First-principles data

| Formula | Space group | System | measured | Theory | Volume [Å³ per atom] |
|---|---|---|---|---|---|
| hexagonal AlCuNb | P6<sub>3</sub>/mmc | - | - | GGA-PBEsol | 14.8 |
| tetragonal ordered BeS<sub>0.5</sub>Se<sub>0.5</sub> | I-42d | +0.8% [100] uniaxial strain | - | PET-OMAD-S+D3(BJ) (machine-learned potential) | 15.1 |
| tetragonal CuLi<sub>5</sub>O<sub>2</sub>Te | P4/mmm | - | - | GGA-PBEsol | 14.3 |
| monoclinic AgBiO<sub>3</sub> | C2/m | - | AgBiO3 (R-3): volume 14.81 Å³/atom (diffraction) | PET-OMAD-S (machine-learned potential) | 15.1 |
| orthorhombic Al<sub>2</sub>PtRh | Pmmm | - | - | HSE | 13.7 |
| SnSe2 | P21 | - | SnSe2 (P-3m1): volume 25.64 Å³/atom (diffraction) | r²SCAN | 33.9 |
| rhombohedral Bi<sub>3</sub>Ga<sub>4</sub>P | R3m | - | - | GGA-PBEsol | 28.6 |
| rhombohedral ordered Ga<sub>0.25</sub>Al<sub>0.75</sub>N | R3m | biaxially strained by -2% in the (0001) plane | - | CHGNet 0.3.0+D3(BJ) (machine-learned potential) | 10.4 |